{"compound": "zinc-blende GaSb", "space_group": "F-43m", "system": "Be substituting for Ga, 1 in 16", "method": "DFT-r2SCAN", "lattice constant a [Å]": 6.095, "mean distance from the doped site to its 4 nearest neighbours [Å]": 2.472, "change in volume per atom [%]": -1.809}
{"compound": "orthorhombic Mo3 Se4 Te4 W1", "space_group": "Pmm2, #25", "system": "Fe_Mo center (site 3 of 3), 1 in 6", "method": "r2SCAN+rVV10", "lattice constant a [Å]": 3.415, "lattice constant b [Å]": 13.59, "lattice constant c [Å]": 5.970, "mean distance from the doped site to its 6 nearest neighbours [Å]": 2.532, "change in volume per atom [%]": -0.835}
{"compound": "BaHfAs2", "space_group": "R-3m", "method": "DFT-r2SCAN", "lattice constant a [Å]": 4.081, "lattice constant c [Å]": 22.14, "density [g/cm³]": 7.264, "mean distance to the nearest neighbour [Å]": 2.889, "shortest distance between two atoms [Å]": 2.769}
{"compound": "monoclinic Cd1 O5 Si1 Sn1", "space_group": "C2/c, #15", "method": "DFT-r2SCAN", "lattice constant a [Å]": 6.763, "lattice constant b [Å]": 8.711, "lattice constant c [Å]": 7.271}
{"compound": "rhombohedral As2 Cd1 Na4", "space_group": "R3̄m, #166", "method": "DFT-HSE06", "lattice constant a [Å]": 5.135, "lattice constant c [Å]": 26.38, "density [g/cm³]": 2.929, "mean distance to the nearest neighbour [Å]": 2.779, "shortest distance between two atoms [Å]": 2.491}
{"compound": "triclinic As1 S4 Y1", "space_group": "P1̄, #2", "method": "HSE06+D3", "lattice constant a [Å]": 6.581, "lattice constant b [Å]": 6.675, "lattice constant c [Å]": 7.006, "density [g/cm³]": 3.199, "mean distance to the nearest neighbour [Å]": 2.247, "mean spacing of the layers [Å]": 6.990}
{"compound": "wurtzite GaP", "space_group": "P63mc", "method": "DFT-r2SCAN", "lattice constant a [Å]": 3.840, "lattice constant c [Å]": 6.335, "density [g/cm³]": 4.134, "mean distance to the nearest neighbour [Å]": 2.357, "shortest distance between two atoms [Å]": 2.357, "experimental value": "GaP (F-43m): density = 4.133 g/cm³ (single crystal); GaP (P63mc): a = 3.842, c = 6.335 Å (nanostructure, synchrotron X-ray diffraction)"}
{"compound": "cubic Cu1 F6 Fr2", "space_group": "Fm3̄m, #225", "method": "DFT-r2SCAN", "lattice constant a [Å]": 9.123}
{"compound": "monoclinic Cd4 Hg4 S5 Te3", "space_group": "Pm, #6", "method": "DFT-r2SCAN", "lattice constant a [Å]": 7.527, "lattice constant b [Å]": 4.349, "lattice constant c [Å]": 14.47}
{"compound": "monoclinic Al3 As7 Ga5 Sb1", "space_group": "Pm, #6", "method": "DFT-r2SCAN", "lattice constant a [Å]": 7.022, "lattice constant b [Å]": 4.053, "lattice constant c [Å]": 13.43}
{"compound": "thortveitite-type yttrium disilicate", "method": "DFT-r2SCAN", "lattice constant a [Å]": 6.882, "lattice constant b [Å]": 8.994, "lattice constant c [Å]": 4.736, "density [g/cm³]": 4.004, "mean distance to the nearest neighbour [Å]": 1.741, "β of the conventional cell [°]": 101.8, "experimental value": "a = 6.875, b = 8.97, c = 4.721 Å (powder diffraction, on the paper's own axes), density = 4.05 g/cm³ (keiviite, monoclinic, thortveitite group)"}
{"compound": "triclinic Ag2 Cu4 F1 O7", "space_group": "P1, #1", "system": "close pair", "method": "DFT-r2SCAN", "lattice constant a [Å]": 6.283, "lattice constant b [Å]": 6.377, "lattice constant c [Å]": 7.861, "shortest distance between the two F atoms [Å]": 2.528}